Computed values

Within r²SCAN, Rh6NiCr [P4/mmm] is found to have a chromium 3d density of states at the Fermi energy per eV per chromium atom of 0.62, a nickel 3d density of states at the Fermi energy per eV per nickel atom of 0.93 and a rhodium 4d density of states at the Fermi energy per eV per rhodium atom of 0.88.
PdRa2O4 [I4/mmm] was studied in r²SCAN, where its radium 6d density of states at the Fermi energy per eV per radium atom equals 0.050, its palladium 4d density of states at the Fermi energy per eV per palladium atom equals 1.31 and its oxygen 2p density of states at the Fermi energy per eV per oxygen atom equals 0.49.
Within HSE, Sc2TeSe [R3m] is found to have a calculated SOC-corrected band gap of 0.00 eV.
CeSbTe [P4/nmm] was studied in r2SCAN+rVV10, where its barycentre of the filled part of the Sb 5p band referenced to the Fermi energy equals -2.67 eV, its Te 5s orbital occupancy per atom equals 1.7, its barycentre of the filled part of the Te 5s band referenced to the Fermi energy equals -10.80 eV, its Te 5p orbital occupancy per atom equals 4.4 and its barycentre of the filled part of the Te 5p band referenced to the Fermi energy equals -2.44 eV.
Y4P2Se [R-3m] was studied in r2SCAN+rVV10, where its d ln M/d ln V equals -0.19 and its bulk modulus B equals 71.9 GPa.
Mg2Pd5Sb [Pbam] was studied in r²SCAN, where its volume per atom equals 15.9 Å^3/atom.
InAg [P21/m] was studied in r²SCAN, where its volume per atom equals 20.9 Å^3/atom.
Ru2La3 [R-3c] was studied in r²SCAN, where its C_abs/V of a small sphere in water (400–700 nm) equals 11 μm²/μm³ and its C_abs/V of a small sphere in water (700–1350 nm) equals 4.4 μm²/μm³.
Within r²SCAN, Sn3GaAg4Ba2 [P-4m2] is found to have a R(450 nm) of 38 %, a R(550 nm) of 51 %, a R(633 nm) of 60 % and a R(650 nm) of 61 %.
Within r2SCAN+U, CoMn5(PO4)6 [P1] is found to have a Co 3d orbital occupancy per atom of 6.7, a centroid of the occupied Co 3d PDOS (E_VBM = 0) of -5.46 eV, a Mn 3d orbital occupancy per atom of 4.9, a centroid of the occupied Mn 3d PDOS (E_VBM = 0) of -3.64 eV, a P 3p orbital occupancy per atom of 1.0 and a centroid of the occupied P 3p PDOS (E_VBM = 0) of -5.98 eV.
Within r²SCAN, Nb3HfC4 [Cmmm] is found to have an elastic constant C44 of 185 GPa, an elastic constant C55 of 258 GPa and an elastic constant C66 of 185 GPa.
Within r2SCAN+rVV10, C8H16Au2N8Zn [C2/m] is found to have a N 2p orbital occupancy per atom of 3.9, a centroid of the occupied N 2p PDOS (E_VBM = 0) of -4.59 eV, a H 1s orbital occupancy per atom of 0.6 and a centroid of the occupied H 1s PDOS (E_VBM = 0) of -6.11 eV.
SnCo [Pnma] was studied in r²SCAN, where its elastic constant C44 equals 64.1 GPa, its elastic constant C55 equals 96.6 GPa and its elastic constant C66 equals 108 GPa.
Within r2SCAN+rVV10, Os3Sc12Br16 [P-1] is found to have an avg. Bader charge (Sc) of 1.63 e, an avg. Bader charge (Os) of -2.67 e and an avg. Bader charge (Br) of -0.72 e.
Within r²SCAN, ZnPd6Sb [P4/mmm] is found to have a Pd 4d orbital occupancy per atom of 9.4, a barycentre of the filled part of the Pd 4d band referenced to the Fermi energy of -2.63 eV, a Zn 3d orbital occupancy per atom of 10, a barycentre of the filled part of the Zn 3d band referenced to the Fermi energy of -6.84 eV, a Sb 5s orbital occupancy per atom of 1.6 and a barycentre of the filled part of the Sb 5s band referenced to the Fermi energy of -9.56 eV.
Within r2SCAN+rVV10 shifted to the HSE06 gap, Al2S2BrCl [Cm] is found to have a direct absorption onset at α = 1 μm⁻¹ of 5.18 eV, a calculated absorption edge offset above Eg of 0.77 eV, a direct absorption onset at α = 10 μm⁻¹ of 5.93 eV, an α_dir(589 nm) of 0.00 per μm and a theoretical maximum power conversion efficiency of a 0.5 μm thick solar cell from direct absorption of 0.0 %.
Al4OsAcSi2 [P4/mmm] was studied in r²SCAN, where its bare Drude plasma energy equals 3.67 eV, its lowest of the three principal unscreened plasma energies equals 2.93 eV, its lowest volume plasmon energy Ep equals 15.17 eV, its solar absorptivity of the opaque material equals 45 %, its fraction of daylight transmitted by a 10-nm-thick film equals 23 % and its spectral width of the hyperbolic regime equals 0.00 eV.
MnZn4 [C2/m] was studied in r²SCAN, where its net spin moment equals 0.00 μ_B/atom.
CrNa2Cl4 [P21/c] was studied in r2SCAN+U, where its Néel transition temperature equals 5.9 K, its mean-field transition temperature TMF equals 9.5 K, its TCW equals -4.2 K, its magnon bandwidth W equals 1.6 meV, its largest spin-wave velocity equals 0.60 km/s and its minimum magnon velocity v_min equals 0.28 km/s. In experiments on CrNa2Cl4 (P21/c), the Néel temperature is 8.5 K (give or take 0.5, from the heat capacity, on a polycrystal).
Within r²SCAN, Sr5Pd2In [I4/mcm] is found to have an imaginary part of the interband dielectric function at 3 eV of 5.1 and an imaginary part of the interband dielectric function at 5 eV of 3.0.
CdCu3Cl8 [C2/m] was studied in r2SCAN+rVV10 shifted to the HSE06 gap, where its refractive index at 589 nm normal to the bc plane equals 1.83, its refractive index at 589 nm for light polarized along c equals 2.16 and its refractive index along the b axis at 589 nm equals 2.19.
RbPbCuS2 [P2/c] was studied in r2SCAN+rVV10, where its electric field gradient Vzz at Rb equals 1.24 ×10²¹ V/m², its ηQ(Rb) equals 0.42, its absolute value of eQV_zz/h at the rubidium nucleus equals 4.02 MHz, its highest pure quadrupole resonance frequency of rubidium equals 2.07 MHz, its electric field gradient Vzz at Pb equals 31.1 ×10²¹ V/m² and its ηQ(Pb) equals 0.02.
Ta2Bi2BaO9 [Cmc21] was studied in r²SCAN, where its energy above hull (E_hull) equals 0.0 meV per atom, its cohesive energy (E_coh) equals 6.01 eV/atom, its mass density equals 8.82 g cm⁻³ and its formation energy with SOC equals -2.507 eV/atom.
Within r2SCAN+rVV10, γ-CuI [F-43m] is found to have a volume per atom of 26.7 Å^3/atom. When it is measured, the volume is 27.74 Å³/atom (diffraction).
Ga2ZnMn2 [C2/m] was studied in r²SCAN, where its net spin moment equals 0.00 μ_B/atom.
Within r²SCAN, TaGdO4 [Cmc21] is found to have a volume per atom of 13.2 Å^3/atom. Experiment gives TaGdO4 (P2/c) a volume of 12.61 Å³/atom (diffraction).
CeCs3F7 [Cm] was studied in r²SCAN, where its volume per atom equals 24.3 Å^3/atom.
PdYB4 [I4/mmm] was studied in r²SCAN, where its lightness in the CIE L*a*b* color space equals 74, its CIE 1976 a* coordinate equals 3, its CIELAB b* equals 10 and its chroma C* equals 11.
Within r²SCAN, Sr4CN4 [Pnma] is found to have an average Bader volume of Sr of 19.4 Å3, an average Bader volume of C of 7.1 Å3 and an average Bader volume of N of 21.0 Å3.
Within HSE, BaGeSi3O9 [P-6c2] is found to have a calculated minimum vertical gap between the valence and conduction bands of 6.22 eV and a calculated SOC-corrected band gap of 6.00 eV.
ScIn7 [Fm-3m] was studied in r²SCAN, where its average Bader volume of Sc equals 14.3 Å3 and its average Bader volume of In equals 26.1 Å3.
Within r²SCAN, Al2Co3Y [P6/mmm] is found to have a d ln M/d ln V of 2.39 and a bulk modulus B of 124 GPa.